DFT results

When layered perovskite Li2La2Ti3O10 (-0.75% equibiaxial strain in (110)) is calculated with DFT (PBEsol), the atomic volume is 11.2 Å^3/atom.

We ran DFT-LDA on ScYAl2O6 (space group P-3m1) (-1% equibiaxial strain in (0001)) and found that its me* is 0.43 m_e.

As measured, MgAg (Pm-3m) at ambient pressure has a volume of 16.85 Å³/atom (diffraction). When B2 MgAg (space group Pm-3m) (at 6 GPa) is calculated with vdW-DF-C09, the atomic volume is 16.6 Å^3/atom.

Experimentally, unstrained LiIO3 (P63) has a static permittivity of 6.6 (for longitudinal-wave transducer element). When hexagonal LiIO3 (-1% equibiaxial strain in (0001)) is calculated with DFT (PBE), the εs is 8.3.

We ran r2SCAN meta-GGA on spinel Y2CdS4 (space group Fd-3m) (-1.5% biaxial strain in the (001) plane) and found that its εs is 12.9.

When Ti3Hf2C2N3 (space group R3m) (+2.4% biaxial strain parallel to (0001), zero out-of-plane strain) is calculated with r2SCAN meta-GGA, the DOS within ~0.2 eV of EF is 0.281 states/eV per atom, the strain energy is 24.66 meV/atom and the ⟨σ∥⟩ (tension positive) is 14.74 GPa.

When TiAlCu2 (space group P4mm) (fixed TiCoCu2 cell) is calculated with DFT (PBEsol), the basal-plane resistivity scaling figure of merit (ρ0λ) is 10.50 10⁻¹⁶ Ω m² and the ρ × λ parallel to the c axis is 14.82 10⁻¹⁶ Ω m².

When Pb6SnS7 (space group R-3) (under uniaxial strain of -1% in the [11-20] direction) is calculated with PET-OMAD-S (machine-learned potential), the strain energy is 0.324 meV/atom and the uniaxial stress (+ tensile, − compressive) is -0.415 GPa.

When Mg3ZnO4 (space group P3m1) (+3% biaxial strain in the (11-20) plane) is calculated with PET-OMAD-S (machine-learned potential), the atomic volume is 12.3 Å^3/atom.

We ran DFT (PBE) on YSi2TaO8 (space group I-4m2) (-1% uniaxial strain along [100]) and found that its atomic volume is 11.2 Å^3/atom.

We ran MACE-MPA-0 (machine-learned potential) on ordered KTa0.5Nb0.5O3 (space group Pmm2) and found that its atomic volume is 13.4 Å^3/atom.

When ScCu2AlO4 (space group P-3m1) is calculated with SevenNet-l3i5+D3(BJ) (machine-learned potential), the elastic constant C44 is 21.92 GPa.

When ordered PTa0.5Nb0.5O4 (space group Pm) is calculated with HSE06@PBE, the calculated bandgap is 3.14 eV.

We ran DFT (PBE) on WMoN2 (space group Imm2) (+3.6% biaxial strain in the (001) plane, other dimensions held) and found that its calculated bandgap is 0.00 eV.

When MgSiAs2 (space group Pna21) is calculated with DFT (PBE) (remark: without LO-TO splitting), the highest optical phonon frequency at Γ is 388 cm⁻¹.

When D022 TaAl3 is calculated with DFT (PBE), the DOS within ~0.2 eV of EF is 0.155 states/eV per atom and the average Fermi velocity is 3.499 10⁵ m/s.

We ran DFT (PBEsol) on Na3ScAs2 (space group Cmmm) (at 8 GPa) and found that its atomic volume is 23.9 Å^3/atom.

When Ce3ZrO8 (space group C2/m) (at 5 GPa) is calculated with DFT (PBEsol), the wavenumber of the lowest-lying optical phonon at the Brillouin zone centre (negative if imaginary) is 81.52 cm⁻¹.

In experiments on Li2IrGa (Fm-3m), the volume is 13.77 Å³/atom (diffraction). When Li2IrGa (space group F-43m) is calculated with SevenNet-l3i5 (machine-learned potential), the atomic volume is 13.5 Å^3/atom.

When Nb2V3Mo3 (space group Pmm2) is calculated with DFT-LDA, the DOS within ~0.2 eV of EF is 1.020 states/eV per atom.

When LaTaO4 (space group P-4m2) (at 2.5 GPa) is calculated with GW (G0W0@PBE), the calculated bandgap is 3.12 eV.

We ran DFT-LDA on TiMoTe4 (space group P-6m2) (-1.5% equibiaxial strain in (0001)) and found that its DOS within ~0.2 eV of EF is 0.382 states/eV per atom.

When ordered PtMoSe2.5Te1.5 (space group P3m1) is calculated with SevenNet-0 (machine-learned potential) (remark: doubtful: it includes the strain energy of another functional's geometry), the heat of formation is -0.40 eV per atom.

When Si2CN4 (space group Aea2) (+1.2% equibiaxial strain in (001)) is calculated with DFT (PBEsol), the strain energy is 4.838 meV/atom and the ⟨σ∥⟩ (tension positive) is 4.923 GPa.